Compound	Space group	System	Method	Remark	Result	observed
Cs2Pt3	R-3m	(0001) surface	r2SCAN meta-GGA	-	work function 1.16 eV	-
Ni3Sn	Pmmn	-	r2SCAN meta-GGA	-	calculated band gap 0.00 eV	Ni3Sn (P63/mmc): band gap 0 eV (metallic, no gap)
MnN	P-4m2	-	r2SCAN meta-GGA	-	energy of formation -0.04 eV/atom	-
In3AsSe3	Pmn21	(121) surface plane	r2SCAN+rVV10	perhaps lowered by a distortion	surface energy 0.59 J/m2	-
Tl2Ce4O11	P21/c	-	HSE06 hybrid DFT	-	calculated least direct gap 3.08 eV	-
Hf5As4	I4/m	(110) surface plane	r2SCAN meta-GGA	-	work function 3.82 eV	-
Zr14O3N13	Pm	-	r2SCAN meta-GGA	-	net moment 0.00 μB/atom	-
Cs7Ga9S16	P2	-	r2SCAN+rVV10	-	energy of formation -1.15 eV/atom	-
Ga2SiS2	P-3m1	-	r2SCAN+D4	-	net moment 0.00 μB/atom	-
BaSi	Cmcm	-	r2SCAN meta-GGA	-	energy of formation -0.53 eV/atom	formation enthalpy -100 kJ/mol (give or take 0.03, by Knudsen effusion)
CdGe2O5	P-1	-	r2SCAN meta-GGA	-	net moment 0.00 μB/atom	-
WB6O12	R-3	-	r2SCAN meta-GGA	-	energy above competing phases 51 meV/atom	-
CaNdNi4P4	P4/mmm	-	r2SCAN meta-GGA	-	energy of formation -0.99 eV/atom	-
Y7Sb3Se6	P-31m	-	r2SCAN+rVV10	-	bulk modulus 50 GPa	-
AgGaV2O7	P21/c	-	HSE06 hybrid DFT	-	net moment 0.00 μB/atom	-
MoO3	R-3	-	HSE06 hybrid DFT	-	calculated band gap 4.22 eV	MoO3 (orthorhombic alpha-MoO3, Pnma): band gap 3.2 eV
Li3Zn2Be2Al3S10	P1	(10-2) surface plane	r2SCAN meta-GGA	-	surface energy 0.52 J/m2	-
KNb8O14	P2/m	-	r2SCAN meta-GGA	-	density 5.44 g/cm³; energy above competing phases 66 meV/atom; cohesive energy 6.61 eV/atom; states at Fermi level 0.11 per eV per atom	-
Ho2ScRu2Si3	C2/m	-	r2SCAN meta-GGA	4f moments left out	net moment 0.00 μB/atom	-
Ag3In4O8	R-3m	-	r2SCAN meta-GGA	-	density 6.45 g/cm³; energy above competing phases 110 meV/atom; states at Fermi level 0.34 per eV per atom	-
Zn2InO2(BO3)	Pbam	-	r2SCAN meta-GGA	-	mean surface energy of the equilibrium shape 1.05 J/m²; share of the equilibrium shape on its main form of face 30 %; flatness of the equilibrium shape 1.39; elongation of the equilibrium shape 1.37; sphericity of the equilibrium shape 0.86; formation energy of a 5 nm particle -1.859 eV per atom	-
Li3V4O12	P-1	-	HSE06 hybrid DFT	-	calculated least direct gap 2.37 eV	-
HfTa2Co2CuInSn2	Amm2	(102) surface	r2SCAN meta-GGA	-	surface energy 1.07 J/m2	-
YbPtInGa	Cmc21	(010) surface plane	r2SCAN meta-GGA	on (010), next to Ga and Yb	barrier to splitting adsorbed H2 in r2SCAN 0.20 eV; barrier to splitting gaseous H2 in r2SCAN 0.07 eV; transition-state energy for splitting H2 in r2SCAN 0.07 eV	-